Computed values

Crystal; Space group; Theory; Remark; Result; lab value
rhombohedral MnSe (manganese selenide); R-3m, No. 166; DFT-r2SCAN; -; NN Mn–Se separation 2.70 Å; -
trigonal NaTlUCl6; P-31c, No. 163; r2SCAN+U; -; calculated E_gap 1.84 eV; -
BaRhPdSb2; P4/nmm; DFT-r2SCAN; -; cell volume per atom 24.0 Å³ per atom; -
monoclinic YHBr3; P2/c, No. 13; r2SCAN + SOC; -; "spin-orbit-induced spin splitting in the valence band 0.00 meV; valence-band linear Rashba/Dresselhaus spin-splitting coefficient 0.00 eV Å; spin-splitting energy ΔE (CB) 0.00 meV; spin-splitting strength α in the conduction band 0.00 eV Å"; -
Ca4GaAl3; Pmm2; DFT-r2SCAN; -; "volume-normalized absorption cross section of a small nanosphere in water (400–700 nm) 29 μm²/μm³; volume-normalized absorption cross section of a small nanosphere in water (700–1350 nm) 4.3 μm²/μm³"; -
orthorhombic La2Pt4In5; Fmmm, No. 69; DFT-r2SCAN; -; "La-5d N(E_F) per eV per La atom 0.47; La-4f N(E_F) per eV per La atom 0.076; Pt-5d N(E_F) per eV per Pt atom 0.19; In-5s N(E_F) per eV per In atom 0.034; In-5p N(E_F) per eV per In atom 0.28"; -
orthorhombic Li2Nd2Si3; Cmcm, No. 63; DFT-r2SCAN; -; "Im ε_inter at ħω = 0.5 eV 35; Im ε_inter at ħω = 0.75 eV 28; Im ε_inter at ħω = 1 eV 19; Im ε_inter at ħω = 1.25 eV 16; Im ε_inter at ħω = 1.5 eV 16; Im ε_inter at ħω = 2 eV 23"; -
In2S3; C2/m; DFT-r2SCAN; -; ΔH_f -0.74 eV per atom; In2S3 (I41/amd): formation enthalpy = -0.718 eV/atom (Knudsen mass spectrometry)
orthorhombic LaAl; Pbcm, No. 57; DFT-r2SCAN; -; resistivity–mean free path product along the worst axis 73.7 ×10⁻¹⁶ Ω m²; -
MgZn3O4; Cm; DFT-HSE06; -; "calculated E_g^dir 3.08 eV; calculated electronic band gap E_g with SOC included 3.07 eV"; "Mg0.25Zn0.75O (alloy, wurtzite, P63mc): band gap = 3.8 eV (film, 300 K, optical absorption); MgZn3O4 (alloy, P63mc): band gap = 3.83 eV (film, optical absorption)"
AgCu3Ni4O12; Im-3; r2SCAN+U; -; "NN Cu–O separation 1.84 Å; NN Ni–O separation 1.93 Å; NN Ag–O separation 2.58 Å"; -
orthorhombic Ho3Ru2Ge3; Cmcm, No. 63; DFT-r2SCAN; 4f levels left out; calculated E_gap 0.00 eV; -